With DFT-r2SCAN, we obtain for tetragonal YIr2B2C in I4/mmm a mean atomic volume of 12.5 A^3/atom.
Calculations on tetragonal K4HgBr6 (potassium mercury bromide) in P4/mnc with r²SCAN+rVV10 yield a mean atomic volume of 30.9 A^3/atom.
Calculations on tetragonal Zr2PdGe2 (zirconium palladium germanide) in P4/mbm with DFT-r2SCAN yield a mean atomic volume of 17.9 A^3/atom.
Calculations on La2Ni3PtSb4 in P-4m2 with DFT-r2SCAN yield a mean atomic volume of 20.9 A^3/atom.
Calculations on V2PdPt3 in Pmm2 with DFT-r2SCAN yield a mean atomic volume of 14.5 A^3/atom.
With r²SCAN+U+rVV10, we obtain for TlSnVBr6 in P312 a mean atomic volume of 33.1 A^3/atom.
With DFT-r2SCAN, we obtain for cubic Zr2FeCu intermetallic in Fm-3m a mean atomic volume of 16.9 A^3/atom.
Calculations on orthorhombic RhIn3 intermetallic in Cmcm with DFT-r2SCAN yield a mean atomic volume of 20.7 A^3/atom.
Calculations on tetragonal Ca2TiRh5Si2 (calcium titanium rhodium silicide) in P4/mbm with DFT-r2SCAN yield a mean atomic volume of 16.0 A^3/atom.
Calculations on monoclinic Sr2MgReO6 (strontium magnesium rhenium oxide) in C2/m with DFT-r2SCAN yield a mean atomic volume of 12.2 A^3/atom. Measurements on Sr2MgReO6 (I4/mmm) find a volume of 12.30 Å³/atom (diffraction).
Calculations on tetragonal VSn intermetallic in I4/mmm with DFT-r2SCAN yield a mean atomic volume of 19.6 A^3/atom.
With r²SCAN+U, we obtain for orthorhombic Sr5Ti4MoO15 (strontium titanium molybdenum oxide) in Cmmm a mean atomic volume of 12.1 A^3/atom.